Calculations on the point defect Te(As) (next to 3 Al and 1 B) in Al1 As3 B2 in P3m1, No. 156 (1 of 27 replaced) with DFT-HSE06 yield a calculated largest Eg near the Fermi energy of 0.813 eV and a calculated HOMO-LUMO gap of 0.000 eV.
With DFT-HSE06, we obtain for the point defect Si(Ge) in Ge1 La2 Ni1 O6 in C2/m, No. 12 (1 of 4 replaced) (remark: not the ground state) a calculated largest Eg near the Fermi energy of 4.338 eV, a calculated HOMO-LUMO gap of 4.338 eV, a M_tot per cell of 8 μ_B and a largest single-site spin moment (m_max) of 1.740 μ_B.
Calculations on the point defect Si(Ge) in Ge1 O3 Zn1 in Pnma, No. 62 (1 of 8 replaced) with WC yield a calculated largest Eg near the Fermi energy of 2.205 eV and a calculated HOMO-LUMO gap of 2.205 eV.
With ωB97X, we obtain for the point defect Se(O) (site 4 of 4) in Al4 O7 Sn1 in Pmn2_1, No. 31 (1 of 28 replaced) a calculated largest Eg near the Fermi energy of 9.180 eV and a calculated HOMO-LUMO gap of 9.180 eV.
With DFT-PBEsol, we obtain for the point defect N(O) in Ba2 O6 Pb1 Ti1 in Fm-3m, No. 225 (1 of 18 replaced) a calculated largest Eg near the Fermi energy of 0.613 eV and a calculated HOMO-LUMO gap of 0.000 eV.
Calculations on Ag3PS4 in Pmn21 with rev-vdW-DF2 yield a calculated largest Eg near the Fermi energy of 0.905 eV and a calculated HOMO-LUMO gap of 0.905 eV. Experiment gives it a band gap of 2.43 eV (powder, diffuse reflectance).
With DFT-r2SCAN, we obtain for Fe substituting for Ge in SnGeO4 in Cmmm (1 in 8) a calculated largest Eg near the Fermi energy of 0.461 eV and a calculated HOMO-LUMO gap of 0.423 eV.
With DFT-HSE06, we obtain for La substituting for Ba (10-fold site) in BaBS3 in P1 (1 in 6) a calculated largest Eg near the Fermi energy of 2.358 eV and a calculated HOMO-LUMO gap of 0.000 eV.
Calculations on a neutral Mg-on-Cd antisite in MgCdTe2 in Pmn21 (32-atom cell) with sX-LDA yield a calculated largest Eg near the Fermi energy of 1.964 eV and a calculated HOMO-LUMO gap of 1.964 eV.
Calculations on the neutral point defect V(S) in ordered MoS0.5Se1.5 in Pmm2, No. 25 (supercell size: 48 atoms) with evGW@r²SCAN yield a calculated largest Eg near the Fermi energy of 0.874 eV and a calculated HOMO-LUMO gap of 0.874 eV.
Calculations on the neutral point defect As(In) (next to 3 As and 1 P) in Al2 As2 In1 P1 in P3m1, No. 156 (supercell size: 48 atoms) with DFT-r2SCAN yield a calculated largest Eg near the Fermi energy of 0.704 eV and a calculated HOMO-LUMO gap of 0.704 eV.
With r²SCANh, we obtain for the neutral point defect V(F) in Br2 F1 Ge1 Rb1 in P2_1/m, No. 11 (supercell size: 40 atoms) a calculated largest Eg near the Fermi energy of 2.345 eV, a calculated HOMO-LUMO gap of 2.345 eV, a M_tot per cell of 1 μ_B and a largest single-site spin moment (m_max) of 0.356 μ_B.
Calculations on α-Y2NCl3 with DFT-HSE06 yield a calculated largest Eg near the Fermi energy of 4.853 eV and a calculated HOMO-LUMO gap of 4.853 eV.
Calculations on Na2 Nb2 S1 Se3 in P3m1, No. 156 with r²SCAN+rVV10 yield a calculated largest Eg near the Fermi energy of 0.704 eV and a calculated HOMO-LUMO gap of 0.704 eV.
Calculations on the point defect K(Cs) in Cs1 F3 Sr1 in R-3c, No. 167 (1 of 6 replaced) with PBE0 yield a calculated largest Eg near the Fermi energy of 9.085 eV and a calculated HOMO-LUMO gap of 9.085 eV.
Calculations on tetragonal GeO2 with HISS yield a calculated largest Eg near the Fermi energy of 5.408 eV and a calculated HOMO-LUMO gap of 5.408 eV. Experimentally, GeO2 (P42/mnm) has a band gap of 4.6 eV (rutile, single crystal, spectroscopic ellipsometry).
With DFT-PBEsol, we obtain for the neutral point defect V(Te) (next to 2 Cd and 2 Hg) in Cd5 Hg3 Se6 Te2 in P1, No. 1 (supercell size: 32 atoms) a calculated largest Eg near the Fermi energy of 0.643 eV and a calculated HOMO-LUMO gap of 0.643 eV.
With DFT-HSE06, we obtain for Cd2 Li1 Pb5 Te8 in P1, No. 1 (pair in the far arrangement) a calculated largest Eg near the Fermi energy of 0.365 eV and a calculated HOMO-LUMO gap of 0.000 eV.
Calculations on Ag1 O7 P2 Sc1 in C2, No. 5 with Hartree-Fock yield a calculated largest Eg near the Fermi energy of 13.89 eV and a calculated HOMO-LUMO gap of 13.89 eV.
Calculations on delafossite AgAlO2 in R-3m with DD-RSH-CAM yield a calculated largest Eg near the Fermi energy of 3.567 eV and a calculated HOMO-LUMO gap of 3.567 eV. Measurements on it find a band gap of 3.2 eV (3-layer polytype, powder, diffuse reflectance).
Calculations on the neutral point defect Ge(Te) in a sheet of Ge1 Te1 (supercell size: 32 atoms) with HISS yield a calculated largest Eg near the Fermi energy of 1.554 eV and a calculated HOMO-LUMO gap of 1.554 eV.
Calculations on HfTi3Si2C6 in P3m1 with DFT-HSE06 yield a calculated largest Eg near the Fermi energy of 1.480 eV and a calculated HOMO-LUMO gap of 1.480 eV.
With r²SCAN+D3(BJ)-ATM, we obtain for S5 Se1 Te1 Zn7 in R3m, No. 160 a calculated largest Eg near the Fermi energy of 0.718 eV and a calculated HOMO-LUMO gap of 0.718 eV.
With DFT-PBEsol, we obtain for the neutral point defect V(O) (site 2 of 3) in a sheet of Cu1 Ge1 O3 (supercell size: 30 atoms) (remark: not the ground state) a calculated largest Eg near the Fermi energy of 1.072 eV and a calculated HOMO-LUMO gap of 0.146 eV.
Calculations on the point defect P(Te) (next to 3 K, 1 Sc and 2 Y) in K2 Sc1 Te4 Y1 in P2/m, No. 10 (1 of 16 replaced) with SCAN+rVV10 yield a calculated largest Eg near the Fermi energy of 1.273 eV and a calculated HOMO-LUMO gap of 0.000 eV.
Calculations on the point defect Al(Cd) (site 4 of 5) in ordered CdS0.4Se0.6 in Cm, No. 8 (1 of 15 replaced) with PBE0 yield a calculated largest Eg near the Fermi energy of 1.274 eV and a calculated HOMO-LUMO gap of 0.000 eV.
With DFT-r2SCAN, we obtain for the neutral point defect N(i) in Al1 B2 N3 in Pm, No. 6 (supercell size: 48 atoms) a calculated largest Eg near the Fermi energy of 1.639 eV and a calculated HOMO-LUMO gap of 1.557 eV.
With DFT-r2SCAN, we obtain for As substituting for Bi in RbNa2Bi in Pmmn (25% As) a calculated largest Eg near the Fermi energy of 0.282 eV and a calculated HOMO-LUMO gap of 0.282 eV.
With DFT-HSE06, we obtain for Cd substituting for Cu (site 1 of 2) in Cu2NiSnO4 in P2/m (1 in 8) (remark: doubtful: the moment doesn't fit the electron count, so bands are partly filled on this k-mesh) a calculated largest Eg near the Fermi energy of 1.377 eV, a calculated HOMO-LUMO gap of 0.000 eV, a M_tot per cell of 8 μ_B and a largest single-site spin moment (m_max) of 1.734 μ_B.
Calculations on the point defect Si(In) in Ba1 H1 In1 Sn1 in P3m1, No. 156 (1 of 9 replaced) with DFT-HSE06 yield a calculated largest Eg near the Fermi energy of 0.411 eV and a calculated HOMO-LUMO gap of 0.000 eV.
Calculations on the point defect Se(At) in At1 K2 La1 O6 in Fm-3m, No. 225 (1 of 4 replaced) with DFT-r2SCAN yield a calculated largest Eg near the Fermi energy of 0.917 eV and a calculated HOMO-LUMO gap of 0.000 eV.
With DFT-HSE06, we obtain for the point defect Mg(Ag) in wurtz-stannite Ag2CdSiS4 (1 of 8 replaced) a calculated largest Eg near the Fermi energy of 2.060 eV and a calculated HOMO-LUMO gap of 0.000 eV. As measured, undoped Ag2CdSiS4 (Pmn21) has a band gap of 2.56 eV (powder, diffuse reflectance).